Formula  Symmetry  System  Theory  Remark  Result  measured
hexagonal BiTaTe4  No. 187  -  optB88-vdW  -  electronic density of states near the Fermi level (within about 0.2 eV) 0.888 states/eV per atom  -
TaNb3O8  Pmmm  +2% biaxial strain in the (010) plane  SevenNet-0 (machine-learned potential)  -  volume 12.5 Å^3/atom  -
cubic HfIn3N4  No. 221  -  PET-OMAD-S (machine-learned potential)  -  bulk modulus 184 GPa  -
Ag6InSn  P4/mmm  -1.5% biaxial strain in the (001) plane  r2SCAN meta-GGA  -  lattice parameter a 5.833 Å; unit-cell edge length c 4.353 Å; crystallographic density Dx 9.875 g/cm3; avg. NN distance rNN 2.907 Å; min. Ag–1NN distance 2.898 Å; longest center-to-vertex distance in the Ag coordination polyhedron 3.007 Å  -
rhombohedral ZnSnO3  No. 155  pressure: 2.5 GPa  DFT (PBEsol)  -  frequency of the lowest Γ-point optical mode (negative values denote imaginary frequencies) 104.5 cm⁻¹  -
hexagonal TiC  No. 186  -  RPBE  -  electronic density of states near the Fermi level (within about 0.2 eV) 0.121 states/eV per atom  -
trigonal Ag2CuGe  No. 156  pressure: 5 GPa  DFT (PBE)  doubtful: the k-mesh, or the interpolation on it, may be too coarse  electronic density of states near the Fermi level (within about 0.2 eV) 0.325 states/eV per atom; average vF 9.069 10⁵ m/s  -
trigonal TiSnSe3Te  No. 156  -  PBE+D3(BJ)  -  ΔHf -0.62 eV atom⁻¹  -
trigonal AgLiClBr  No. 156  -  PET-OMat-S (machine-learned potential)  -  ΔHf -1.16 eV atom⁻¹  -
monoclinic GePb3C3Sn  No. 6  +1% biaxial strain parallel to (100)  DFT (PBE)  -  volume 22.4 Å^3/atom  -
beta-CuCl  -  +1.5% biaxial strain parallel to (0001)  PET-OMat-S (machine-learned potential)  -  frequency of the lowest Γ-point optical mode (negative values denote imaginary frequencies) 35.28 cm⁻¹  -
hexagonal W6ZnSiSe6  No. 174  pressure: 3 GPa  DFT (PBE)  -  electronic density of states near the Fermi level (within about 0.4 eV) 0.304 states/eV per atom  -
trigonal MnZnOS  No. 156  uniaxially strained by -2.25% along [0001]  HSE03  -  computed Eg 1.63 eV  -
trigonal W2SSe3  No. 156  -  r2SCAN+D3(BJ)  -  volume 19.8 Å^3/atom  -
hexagonal PbZnTe2  No. 187  pressure: 0.5 GPa  PBE+D3(BJ)  -  volume 35.3 Å^3/atom  -
trigonal GaAlN2  No. 156  -2.4% biaxial strain parallel to (11-20)  r2SCAN meta-GGA  -  total (electronic + ionic) dielectric constant 8.7  -
A15 Mo3Ga  No. 223  biaxially strained by +2.25% in the (001) plane, cell otherwise fixed  DFT (PBE)  -  computed Eg 0.00 eV  unstrained Mo3Ga (Pm-3n): band gap = 0 eV (a metal, no gap)
β-tin Si  No. 141  -  PET-OMat-S (machine-learned potential)  without LO-TO splitting  highest phonon wavenumber at q = 0 (without LO–TO splitting) 314 cm⁻¹  Si (Fd-3m): highest zone-centre phonon = 520 cm⁻¹ (Raman scattering)
RbK3Mn2F12  P-4m2  -  r2SCAN meta-GGA  -  magnetization M 0.33 μB per atom  -
hexagonal Cu2InAlO5  No. 194  -  r2SCAN meta-GGA  -  crystallographic density Dx 5.735 g/cm3; avg. NN distance rNN 1.923 Å; lattice parameter a 3.313 Å; unit-cell edge length c 21.25 Å; avg. NN distance at the Cu site (4 neighbors) 1.963 Å  -
tetragonal ZnSn2CdO4  No. 99  -  DFT (PBEsol)  doubtful: it includes the strain energy of another functional's geometry  ΔHf -1.20 eV atom⁻¹  -
monoclinic Ag2In3  No. 12  -  SevenNet-0 (machine-learned potential)  -  G_VRH 4.02 GPa; Hill-averaged Young's modulus 11.76 GPa; ν_VRH 0.461; aggregate compressional wave velocity VP 2.613 km/s; vt (polycrystal) 0.703 km/s; θD from the mean sound velocity 84.13 K  -
hexagonal AlBNAs  No. 187  +0.5% biaxial strain parallel to (0001)  PBE+D3(BJ)  -  energy relative to the unstrained structure 1.235 meV atom⁻¹; average in-plane normal stress (+ tensile, − compressive) 2.643 GPa  -
trigonal MoSSe  No. 164  -  GFN1-xTB (tight binding)  doubtful: it relaxed to a cell whose proportions differ from the given one's by over 8%  volume 19.0 Å^3/atom  -